DFT results

* La2Zn2BN3 (space group Immm, No. 71): r2SCAN calculated band gap 0.0 eV
* bismuth tungsten telluride Bi2WTe5 (space group C2, No. 5): r2SCAN+rVV10 energy of formation -0.1 eV/atom
* Fe5Si3 (space group I4/mcm): r2SCAN highest zone-centre line's slope with pressure 6.02 cm⁻¹ per GPa, highest zone-centre line's Grüneisen parameter 1.80, highest Raman-active line's slope with pressure 3.98 cm⁻¹ per GPa, least Grüneisen parameter of a zone-centre line above 50 cm⁻¹ 1.15, bulk modulus under hydrostatic pressure 186 GPa
* C-type GaP3O9: r2SCAN volume 12 Å³/atom
* indium carbide In4C3 (space group I-43d, No. 220): r2SCAN net moment 0.0 μB/atom
* V-Fe compound VFe (space group I4/mcm, No. 140), (100) slab: PBEsol work function 4.2 eV
* sodium lithium magnesium sulfide NaLiMgS2 (space group P3m1, No. 156): AFQMC on cohesion (with the RPA's size correction) cohesive energy by AFQMC 3.62 eV per atom, share of the cohesive energy that comes from correlation 29 %
* copper gallium oxide CuGa2O4 (space group I41/amd, No. 141): r2SCAN+U shear modulus 76 GPa, Young's modulus 201 GPa
* NiW2O6 (space group P21/c): r2SCAN density 8.93 g/cm³, energy above competing phases 53 meV/atom, cohesive energy 6.20 eV/atom
* iron ruthenium oxide Fe3RuO6 (space group Ia-3, No. 206): r2SCAN+U bulk modulus 211 GPa
* radium barium hafnium oxide RaBa2HfO5 (space group P4mm, No. 99): r2SCAN net moment 0.0 μB/atom
* strontium copper rhodium nitride SrCu2RhN3 (space group Pm, No. 6): r2SCAN energy of formation -0.2 eV/atom
* copper fluoride CuF2 (space group Pbca, No. 61): r2SCAN largest atomic moment 0.74 μB, magnetisation 0.00 T, lead of parallel spins over the best other order -23.2 meV per magnetic atom; vs experiment: CuF2 (P21/c): ordered moment 0.75 μB (for Cu, at 1.9 K, by neutron diffraction, on a powder)
* nickel indium oxide NiIn3O6 (space group P-1, No. 2): r2SCAN+U energy of formation -1.6 eV/atom
* titanium oxide Ti2O3 (space group Cc, No. 9): HSE06 mean altermagnetic splitting in HSE06 0.015 eV
* lanthanum gold selenide LaAuSe (space group Pnma, No. 62): r2SCAN+rVV10 energy of formation -1.5 eV/atom
* lithium selenide Li2Se (space group I41md, No. 109): r2SCAN shear modulus 12 GPa, Young's modulus 30 GPa
* SbB2O3F3 (space group P-1, No. 2): rev-vdW-DF2 net moment 0.0 μB/atom
* MgB2C6 (space group Cmce, No. 64): r2SCAN volume 10 Å³/atom
* 3R-AgCrO2: r2SCAN+U volume 12 Å³/atom; vs experiment: volume 11.90 Å³/atom (diffraction)
* Ba2Fe2O5 (space group Ama2), (010) surface: r2SCAN surface energy 0.7 J/m2
* luberoite (Pt5Se4), no spin: r2SCAN+rVV10 energy of formation -0.1 eV/atom; vs experiment: Pt5Se4 (P21/c): formation enthalpy -63.4 kcal/mol (298 K)
* manganese zinc antimonide Mn2Zn3Sb4 (space group P3m1, No. 156): r2SCAN+rVV10 volume 23 Å³/atom
* technetium manganese carbide TcMn2C (space group Pnma, No. 62), double counting: fixed, bands: pbesol, kelvin: 600: PBEsol+DMFT at 600 K with a fixed double counting, paramagnetic paramagnet's gap by DMFT 0.0 eV, mass enhancement by DMFT 1.48, electronic heat capacity coefficient γ by DMFT, per formula unit 13.5 mJ/(mol K²), paramagnet's largest lasting local moment along one axis by DMFT 0.46 μB, largest instantaneous local moment along one axis by DMFT 2.04 μB